Computed values

* tetragonal Mg₂HfPb (P4/mmm), under +4.5% shear between [100] and [001]: r²SCAN avg. NN distance r_NN 3.072 angstrom, shortest Mg–neighbor distance in the first coordination shell 3.072 angstrom, longest Mg bond length in the first coordination shell 3.214 angstrom
* La2PbI2 (R-3m): rev-vdW-DF2 (remark: doubtful: the gap is so narrow that the bands may be inverted) hole eff. mass (directional harmonic avg.) 0.616 mₑ
* GaNbCN (P-6m2), on the lattice of ScNbCN: r²SCAN mean density of states in a window of roughly ±0.2 eV centred on E_F 0.542 states/eV per atom
* Cs2BaCd2S4 (C2/m): r²SCAN ΔH_f -1.40 eV/atom
* C4H5N3O5 (P-1): HSE06+D3(BJ) calculated min. direct gap 3.881 eV
* Ta2Zn3Al3 (Pmmm), on the lattice of Hf2Zn3Al3: AM05 mean density of states in a window of roughly ±0.2 eV centred on E_F 0.366 states/eV per atom
* triclinic HgGaAlSe₃Te (P1): SevenNet-l3i5 (machine-learned potential) atomic volume 28.9 Å³/atom
* FeH3 (Pm-3m): GGA-PBEsol (remark: doubtful: differences from other cells or methods may come from unequal k-meshes, smearings or other settings) maximum site-projected spin moment 0.556 Bohr magnetons
* monoclinic ordered Sc₂S₀.₅Se₂.₅ (C2/m): r²SCAN mean density of states in a window of roughly ±0.2 eV centred on E_F 0.057 states/eV per atom
* Ag3NpO4 (Fmmm): GGA-PBEsol maximum site-projected spin moment 1.512 Bohr magnetons
* MoRhCu4 (F-43m): GGA-PBEsol mean density of states in a window of roughly ±0.2 eV centred on E_F 0.804 states/eV per atom
* orthorhombic ordered MgS₀.₅Te₀.₅ (Fdd2): SevenNet-l3i5 (machine-learned potential) atomic volume 28.2 Å³/atom
* orthorhombic Ag₂SnSe₃ (Cmc2₁): revM11 calculated min. direct gap 4.703 eV
* antifluorite magnesium germanide: GGA-PBEsol bulk modulus B 53 GPa [experiment: bulk modulus = 54.6 GPa (single crystal, from measured single-crystal elastic constants)]
* triclinic C₂H₅NO₂ (P1), pressurized to 4 GPa: PBEsol+D3(BJ)-ATM+SOC atomic volume 6.6 Å³/atom [experiment: C2H5NO2 (P1) at ambient pressure: volume = 7.68 Å³/atom (100 K, diffraction)]
* monoclinic Ti₃Ta₂N₄ (C2/m), pressurized to 4 GPa: BLYP atomic volume 11.2 Å³/atom
* hexagonal EuCu (P6₃/mmc): GGA-PBEsol elastic tensor component C13 16.24 GPa, elastic tensor component C33 24.70 GPa, elastic tensor component C44 11.04 GPa, maximum site-projected spin moment 6.864 Bohr magnetons, ν_H 0.292, aggregate compressional wave velocity V_P 2.557 km s⁻¹
* AuAg2In2 (I4mm): PET-OMat-S (machine-learned potential) atomic volume 20.8 Å³/atom
* thortveitite (scandium disilicate): HSE lattice constant a 6.503 angstrom, cell parameter along the b axis 8.527 angstrom, c-axis length 4.692 angstrom, D_calc 3.378 g/cm^3, avg. NN distance r_NN 1.708 angstrom, angle between the a and c axes of the conventional cell 102.8 degrees [experiment: a = 6.503, b = 8.498, c = 4.682 Å (structure refinement, on the paper's own axes), density = 3.39 g/cm³]
* Sr2TiPtO6 (I4/m): r²SCAN atomic volume 12.2 Å³/atom
* orthorhombic Ti₂Pd₃NiGe₃ (Amm2), ε_biax = -1.5% in the (001) plane: r²SCAN lattice constant a 3.651 angstrom, cell parameter along the b axis 11.12 angstrom, c-axis length 6.611 angstrom, D_calc 8.557 g/cm^3, avg. NN distance r_NN 2.528 angstrom, shortest Ni–neighbor distance in the first coordination shell 2.506 angstrom
* triclinic C₁₀H₆Cl₂N₂S₂ (P1̄), pressurized to 1 GPa: optB88-vdW (remark: doubtful) hole eff. mass (directional harmonic avg.) 6.040 mₑ
* monoclinic Sc₆Zn₆SnGe₂ (C2/m): r²SCAN ΔH_f -0.49 eV/atom
* α-PbO2-type stannic oxide (Pbcn), uniaxial strain ε = +2.4% along [001]: HSE longest Sn bond length in the first coordination shell 2.097 angstrom, average transverse strain -0.744 %